Calculated properties

DFT (r2SCAN) predicts that trigonal SrGeTeO₆ in P312, #149 has a volume of 13.5 Å³/atom. In experiments on it, the volume is 13.34 Å³/atom (diffraction).